DFT results

Formula; Space group; Case; lab value; Method; Remark; Result
TaSiCSn; Pmm2; at 20 GPa; -; GGA-PBEsol; doubtful; mean Fermi velocity ⟨vF⟩ 4.744 10⁵ m/s
NaIn3; Pm-3m; -; -; GGA-PBE; doubtful; mean Fermi velocity ⟨vF⟩ 10.07 10⁵ m/s
L12 TiPt3; -; -; -; GGA-PBE; -; mean Fermi velocity ⟨vF⟩ 2.801 10⁵ m/s
Co2FeAl; Fm-3m; -; CoFe0.5Al0.5 (Pm-3m): ordered moment 2.68 μB (film, 10 nm, for Fe, 300 K, XMCD sum rules); LDA; -; "mean Fermi velocity ⟨vF⟩ 5.881 10⁵ m/s; highest spin magnetic moment among all atomic sites 2.838 μ_B"
Li2LaGa; Fm-3m; -; -; WC; -; mean Fermi velocity ⟨vF⟩ 3.555 10⁵ m/s
trigonal BaSi2; P-3m1; +3% shear deformation between [11-20] and [0001]; -; GGA-PBE; doubtful; mean Fermi velocity ⟨vF⟩ 5.444 10⁵ m/s
simple cubic Bi; -; -; -; optB88-vdW; doubtful; mean Fermi velocity ⟨vF⟩ 16.53 10⁵ m/s
CuCd; Pm-3m; -; -; r²SCAN; doubtful; mean Fermi velocity ⟨vF⟩ 13.88 10⁵ m/s